formula	symmetry	system	experiment	functional	remark	highest phonon wavenumber at q = 0 (without LO–TO splitting) [cm^-1]
Ag₂CdSnTe₄	I4̄2m, #121	-	-	PET-OMat-S (machine-learned potential)	without LO-TO splitting	170
TbCo4Au	F-43m	-	-	PET-OMat-S (machine-learned potential)	without LO-TO splitting	256
NiIn4Ag	P4/mmm	-	-	MACE-MPA-0 (machine-learned potential)	without LO-TO splitting	130
PdAgSn₄	P4/mmm, #123	-	-	DFT (LDA)	without LO-TO splitting	164
Fe₂Pd₈Ir	C2/m, #12	-	-	MACE-MPA-0 (machine-learned potential)	without LO-TO splitting	207
Ag₅HCl₄	I4/mmm, #139	-	-	DFT-PBEsol	without LO-TO splitting	1722
La₂OsRhSi₄	Amm2, #38	-	-	PET-OMAD-S (machine-learned potential)	without LO-TO splitting	397
Ir₅Ag	P4/mmm, #123	-	-	DFT-PBEsol	without LO-TO splitting	207
Sc6SnGeTe4	C2/m	-	-	SevenNet-l3i5 (machine-learned potential)	without LO-TO splitting	213
strontium plumbate	I4/mcm, #140	-	-	SevenNet-0 (machine-learned potential)	without LO-TO splitting	591
BaHgSb₂	P4/nmm, #129	-	-	MACE-MPA-0 (machine-learned potential)	doubtful: it relaxed to a cell whose proportions differ from the given one's by over 8%; without LO-TO splitting	116
C10H8	P21/c	at 1.5 GPa	-	r2SCAN+D3(BJ)	without LO-TO splitting	3211
tin(IV) fluoride	C2/c, #15	at 3 GPa	-	r2SCAN+D3(BJ)	without LO-TO splitting	557
HgZnS₂	P6₃mc, #186	on the lattice of HgZnSe2	-	Stillinger-Weber (force field)	without LO-TO splitting	386
Sc4Sb2SiP	P-3m1	-	-	DFT-PBEsol	without LO-TO splitting	336
Fe₄CoPd₂Ni	I4/mmm, #139	-	-	EAM (force field)	without LO-TO splitting	262
AgIn₂H₇	R3̄m, #166	-	-	SevenNet-0 (machine-learned potential)	without LO-TO splitting	1096
InGa₂Se₄	P4̄2m, #111	-	-	PET-OMat-S (machine-learned potential)	without LO-TO splitting	241
La₃PbB	Pm3̄m, #221	-	-	PET-OMat-S (machine-learned potential)	without LO-TO splitting	222
Zr6RuCd2	P-62m	-	-	hybrid DFT (HSE06)	without LO-TO splitting	202
In3Al3As4P2	Cm	-	-	PET-OMAD-S (machine-learned potential)	without LO-TO splitting	399
CO2	R-3c	at 3 GPa	CO2 (alpha-CO2 (cubic), Pa-3): highest zone-centre phonon 2344 cm⁻¹ (film, 65 K, infrared transmission spectroscopy)	r2SCAN+D3(BJ)	without LO-TO splitting	2426
CuSbSe	Pmn2₁, #31	-	-	MACE-MPA-0 (machine-learned potential)	without LO-TO splitting	175
Ti₇Co	Pm3̄, #200	-	-	MACE-MPA-0 (machine-learned potential)	without LO-TO splitting	284
AcCuTeO₆	P312, #149	-	-	SevenNet-l3i5 (machine-learned potential)	without LO-TO splitting	646
cesium silver bismuth bromide double perovskite	-	at 1.5 GPa	Cs2AgBiBr6 (Fm-3m) at ambient pressure: highest zone-centre phonon 175 cm⁻¹ (single crystal, Raman spectroscopy at 532 nm)	DFT-PBEsol	without LO-TO splitting	191
LaInCdTeSe₂	Pm, #6	-	-	PET-OMAD-S (machine-learned potential)	without LO-TO splitting	180
CoPt	P4/nmm, #129	-	-	DFT (LDA)	without LO-TO splitting	274
YCuS2	P3m1	-	-	SevenNet-l3i5 (machine-learned potential)	without LO-TO splitting	341
WAlS₄	Cmmm, #65	-	-	BEEF-vdW	without LO-TO splitting	423
TiIr₄Ge₃	I4/mmm, #139	-	-	hybrid DFT (HSE06)	without LO-TO splitting	270
RhSbS	Pmn2₁, #31	-	-	BEEF-vdW	without LO-TO splitting	314